## ordered InP$_{0.6}$As$_{0.4}$ (space group #8)
GFN1-xTB (tight binding) results
atomic volume: 27 Å³ per atom

## CsInO$_2$ (space group #194), pressure: 16 GPa
DFT-LDA results
atomic volume: 14 Å³ per atom

## ZrW2N3 (space group P-3m1)
GGA-PBEsol results
atomic volume: 11 Å³ per atom

## GaP$_2$Y (space group #156)
GGA-PBE results
atomic volume: 26 Å³ per atom

## AsF$_6$Li (space group #148), (0001) biaxial strain, ε = +1.6%
GGA-PBEsol results
remark: doubtful: two programs disagree under PBEsol
atomic volume: 13 Å³ per atom

## cubic InP (space group #216), (001) biaxial strain, ε = -0.5%
Vashishta (force field) results
atomic volume: 25 Å³ per atom
experiment: unstrained InP (F-43m): volume = 25.27 Å³/atom (diffraction)

## rock-salt SrTe (space group #225)
PET-OMat-S (machine-learned potential) results
atomic volume: 38 Å³ per atom

## BaO$_6$PbTi$_2$ (space group #38), (001) biaxial strain, ε = -0.75%
GGA-PBE results
atomic volume: 13 Å³ per atom

## YAlN2 (space group I41/amd)
DFT-LDA results
atomic volume: 11 Å³ per atom

## C$_7$Sn (space group #215)
GFN1-xTB (tight binding) results
atomic volume: 8 Å³ per atom

## Br$_5$ClCs$_2$Pb$_2$ (space group #42), (010) biaxial strain, ε = -1.6%
DFT-LDA results
atomic volume: 35 Å³ per atom

## Ba2AlTaO6 (space group P4/mmm)
GGA-PBEsol results
atomic volume: 13 Å³ per atom